## M'-YTaO4 (P2/c, monoclinic), under biaxial strain of -1% in the (010) plane
PBE results
lattice parameter a: 5.093 Å
cell parameter along the b axis: 5.595 Å
c-axis length: 5.279 Å
ρ_calc: 7.417 g cm⁻³
nearest-neighbor distance averaged over all atoms: 1.980 Å
minimum first-shell coordination distance d_min of Y: 2.262 Å
expt.: YTaO4 (M' monoclinic, P2/c): density = 7.55 g/cm³ (lightly doped phosphor); YTaO4 (P2/c): a = 5.11, c = 5.292 Å (XRD, on the paper's own axes)

## WC-type NbN
PBEsol results
lattice parameter a: 2.929 Å
c-axis length: 2.851 Å
ρ_calc: 8.380 g cm⁻³
nearest-neighbor distance averaged over all atoms: 2.212 Å
expt.: a = 2.94, c = 2.79 Å (diffraction); NbN (fcc, Fm-3m): density = 8.4 g/cm³ (298 K)

## HfMo2N3 (C2/m, monoclinic), -1.6% [010] uniaxial strain
r²SCAN results
lattice parameter a: 12.52 Å
cell parameter along the b axis: 2.908 Å
c-axis length: 7.660 Å
ρ_calc: 10.85 g cm⁻³
nearest-neighbor distance averaged over all atoms: 2.186 Å
minimum first-shell coordination distance d_min of Hf: 2.187 Å

## Rb2Mn6O13 (C2/m, monoclinic)
PBE+U results
lattice parameter a: 15.71 Å
cell parameter along the b axis: 3.911 Å
c-axis length: 8.876 Å
cell angle beta (conventional cell): 100.4 °

## KCoFeF6 (P321)
PBE+U results
lattice parameter a: 9.225 Å
c-axis length: 5.446 Å

## ordered Ta0.5Nb0.5N (Pmm2, orthorhombic)
r²SCAN results
lattice parameter a: 2.883 Å
cell parameter along the b axis: 2.947 Å
c-axis length: 10.21 Å
ρ_calc: 11.56 g cm⁻³
nearest-neighbor distance averaged over all atoms: 2.223 Å

## BaTiO3 (Amm2), -1% biaxial strain in the (001) plane
PBE results
lattice parameter a: 3.932 Å
cell parameter along the b axis: 5.716 Å
c-axis length: 5.850 Å
ρ_calc: 5.890 g cm⁻³
nearest-neighbor distance averaged over all atoms: 2.063 Å
minimum first-shell coordination distance d_min of Ba: 2.783 Å
expt.: BaTiO3 (Amm2): a = 3.984, b = 5.674, c = 5.692 Å (diffraction, on the paper's own axes); unstrained BaTiO3 (perovskite, P4mm): density = 6 g/cm³ (approximate)

## In4Al2As3Sb3 (P3m1, trigonal), +1.6% [11-20] uniaxial strain
PBEsol results
lattice parameter a: 4.373 Å
c-axis length: 21.35 Å
ρ_calc: 5.124 g cm⁻³
nearest-neighbor distance averaged over all atoms: 2.631 Å
minimum first-shell coordination distance d_min of Sb: 2.663 Å
maximum first-shell bond length around antimony: 2.834 Å

## GaB5N3P3 (Amm2), at 1 GPa
PBE+D3(BJ) results
lattice parameter a: 6.500 Å
cell parameter along the b axis: 8.961 Å
c-axis length: 5.183 Å
ρ_calc: 2.846 g cm⁻³
nearest-neighbor distance averaged over all atoms: 1.616 Å
minimum first-shell coordination distance d_min of P: 1.755 Å

## TiCrN2 (P4/mmm), -1.2% biaxial strain in the (110) plane
PBEsol results
lattice parameter a: 2.930 Å
c-axis length: 4.084 Å
ρ_calc: 6.058 g cm⁻³
nearest-neighbor distance averaged over all atoms: 2.042 Å
minimum first-shell coordination distance d_min of N: 2.042 Å
maximum first-shell bond length around nitrogen: 2.090 Å

## CuGaS2 (P3m1, trigonal), under biaxial strain of -1.5% in the (0001) plane
PBE results
lattice parameter a: 3.759 Å
c-axis length: 6.309 Å
ρ_calc: 4.245 g cm⁻³
nearest-neighbor distance averaged over all atoms: 2.273 Å
minimum first-shell coordination distance d_min of Cu: 2.272 Å
maximum first-shell bond length around copper: 2.336 Å
expt.: unstrained CuGaS2 (chalcopyrite, I-42d): density = 4.35 g/cm³

## In2Ga6Se5S3 (P3m1), -0.75% biaxial strain in the (0001) plane
r²SCAN+D3(BJ) results
lattice parameter a: 3.719 Å
ρ_calc: 4.882 g cm⁻³
nearest-neighbor distance averaged over all atoms: 2.449 Å
minimum first-shell coordination distance d_min of Ga: 2.370 Å
maximum first-shell bond length around gallium: 2.610 Å
out-of-plane strain ε_⊥ for the (0001) orientation: 0.374 %

## Ga2AlAs3 (Imm2, orthorhombic), under biaxial strain of -2% in the (001) plane
PBEsol results
lattice parameter a: 3.933 Å
cell parameter along the b axis: 11.79 Å
c-axis length: 5.766 Å
ρ_calc: 4.860 g cm⁻³
nearest-neighbor distance averaged over all atoms: 2.435 Å
minimum first-shell coordination distance d_min of Al: 2.439 Å

## Ge2Si (I-4m2, tetragonal)
r²SCAN results
lattice parameter a: 3.952 Å
c-axis length: 16.74 Å
ρ_calc: 4.405 g cm⁻³
nearest-neighbor distance averaged over all atoms: 2.412 Å
minimum first-shell coordination distance d_min of Ge: 2.404 Å
maximum first-shell bond length around germanium: 2.443 Å

## zinc-blende AlN, under biaxial strain of -1% in the (111) plane
PBEsol results
lattice parameter a: 4.354 Å
ρ_calc: 3.299 g cm⁻³
nearest-neighbor distance averaged over all atoms: 1.883 Å
minimum first-shell coordination distance d_min of N: 1.883 Å
maximum first-shell bond length around nitrogen: 1.892 Å
out-of-plane strain ε_⊥ for the (111) orientation: 0.372 %
expt.: unstrained AlN (hexagonal, P63mc): density = 3.28 g/cm³; unstrained AlN (zincblende, F-43m): a = 4.38 Å (metastable polytype)

## PbHgSeTe (R3m, rhombohedral), at 1 gigapascals
r²SCAN results
lattice parameter a: 4.348 Å
c-axis length: 20.82 Å
ρ_calc: 8.980 g cm⁻³
nearest-neighbor distance averaged over all atoms: 2.991 Å
minimum first-shell coordination distance d_min of Hg: 2.981 Å
maximum first-shell bond length around mercury: 2.995 Å